Calculated properties

Compound  Symmetry  System  experiment  Functional  Remark  Result
GaSc2N3  Pmmm, No. 47  with the lattice vectors of Sc2InN3  -  r2SCAN  -  calculated band gap E_g 0.96 eV
GeCl3  R-3, No. 148  with the lattice vectors of SiCl3  -  optB88-vdW  without LO-TO splitting  highest optical phonon frequency at Γ 403 cm-1
Al3Ga2P4As  Imm2, No. 44  4 GPa  -  GFN1-xTB (tight binding)  without LO-TO splitting  highest optical phonon frequency at Γ 442 cm-1
cesium borohydride  F-43m, No. 216  -  -  TPSS  -  calculated band gap E_g 6.26 eV
Co4Ir  I4/m, No. 87  -  -  PBEsol  -  calculated band gap E_g 0.00 eV
BiSc3As4O16  P2, No. 3  -  -  r2SCAN  -  direction-averaged optical dielectric constant 4.373; zero-frequency electronic refractive index (directional average) 2.091
AlTa3C2 MAX phase  -  uniaxial [1-100] strain of +1%  -  PBEsol  -  density of states within about 0.4 eV of the Fermi energy 0.208 states/eV per atom; strain-induced change in total energy 1.514 meV/atom; applied uniaxial stress (σ > 0 for tension) 3.824 GPa
LaHTeSe  Pm, No. 6  -  -  r2SCAN+D3(BJ)  doubtful  harmonic mean of the directional hole effective masses 0.549 m_e
AlGaSrTeSe3  Aem2, No. 39  -  -  HSE06  -  calculated direct gap E_g,dir 2.627 eV
Al5CoY  P4/mmm, No. 123  uniaxial [100] strain of +3%  -  HSE06  -  lowest q = 0 optical phonon frequency ν_opt (minus sign if imaginary) 147.3 cm-1
AlIn6Sb7  I-4m2, No. 119  -  -  PET-MAD-S 1.6 (machine-learned potential)  -  lowest q = 0 optical phonon frequency ν_opt (minus sign if imaginary) 30.20 cm-1; lattice thermal conductivity (κ_xx + κ_yy + κ_zz)/3 at room temperature 10.15 W/m-K; lattice thermal conductivity κ_⊥ (normal to c) at room temperature 11.63 W/m-K; directionally averaged lattice thermal conductivity at room temperature without isotope scattering 10.20 W/m-K
Mo2W2Ta  I4/mmm, No. 139  -  -  BEEF-vdW  -  formation enthalpy -0.08 eV/atom
Y2InScN4  Cm, No. 8  -  -  r2SCAN  -  average electron effective mass 0.39 m_e
Ga5As4Sb  R3m  at 1.5 GPa  -  PBEsol  -  lowest q = 0 optical phonon frequency ν_opt (minus sign if imaginary) 36.54 cm-1
Te  Pm-3m  at 1.5 GPa  Te (P3121) at ambient pressure: volume = 33.94 Å³/atom (diffraction)  PET-OMAD-S (machine-learned potential)  -  atomic volume 30.3 Å3/atom
Ag2Ni3Ba  P6/mmm, No. 191  -  -  PBEsol  -  lowest q = 0 optical phonon frequency ν_opt (minus sign if imaginary) 22.68 cm-1
Ca7LaZn2  Amm2  -  -  SevenNet-0 (machine-learned potential)  -  atomic volume 34.9 Å3/atom
Pd2NiTi3Ge3  Amm2, No. 38  -  -  HSE06  -  atomic volume 14.8 Å3/atom
Sn2YCd  P4/mmm, No. 123  -  -  HSE06  -  C13 44.20 GPa; C33 107.7 GPa; C44 22.15 GPa; Poisson's ratio (Hill) 0.343; polycrystalline P-wave velocity 3.529 km/s; polycrystalline shear wave velocity 1.726 km/s
Mo3Nb2Ta  Cmmm, No. 65  -  -  LDA (VWN)  -  density of states within about 0.2 eV of the Fermi energy 0.666 states/eV per atom
ZnRuHf2  Fm-3m, No. 225  -  -  SevenNet-l3i5 (machine-learned potential)  -  lowest q = 0 optical phonon frequency ν_opt (minus sign if imaginary) 30.56 cm-1
SiO2  R32  at 5 GPa  SiO2 (P3221) at ambient pressure: volume = 12.55 Å³/atom (diffraction)  SevenNet-0 (machine-learned potential)  -  atomic volume 14.9 Å3/atom
Hg2PbS3  Cc, No. 9  -  -  r2SCAN+SOC  doubtful: it includes the strain energy of another functional's geometry  formation enthalpy -0.28 eV/atom
Bi2P2Te4IBr3  Cm, No. 8  -  -  r2SCAN+D3(BJ)  -  harmonic mean of the directional hole effective masses 1.054 m_e; ω_max(Γ) of the simulation cell 300.3 cm-1; E_mix (ref. BiPTe2I2 and BiPTe2Br2, both Pm) 2.579 meV/atom
Zn5S2Te3  Imm2, No. 44  -  -  N12  -  calculated band gap E_g 1.00 eV
La4Sr3O9  R3, No. 146  -  -  BEEF-vdW  -  formation enthalpy -3.19 eV/atom
ZnMn3O4  P-43m, No. 215  -  -  HSE06  not the ground state  formation enthalpy -1.75 eV/atom
Hf3Pb  Pm-3m  -  -  r2SCAN  -  lowest q = 0 optical phonon frequency ν_opt (minus sign if imaginary) 99.43 cm-1
SnGa3  Pm-3m, No. 221  -  -  MS-B86bl  -  atomic volume 20.7 Å3/atom
Al2S2Se  I41md, No. 109  -  -  M05-2X  -  calculated band gap E_g 6.35 eV
InScCO  R-3m, No. 166  -  -  B3PW91  -  calculated band gap E_g 1.02 eV
InZn2Sr  F-43m, No. 216  with the lattice vectors of SrMg2In  -  LDA (VWN)  -  density of states within about 0.2 eV of the Fermi energy 0.563 states/eV per atom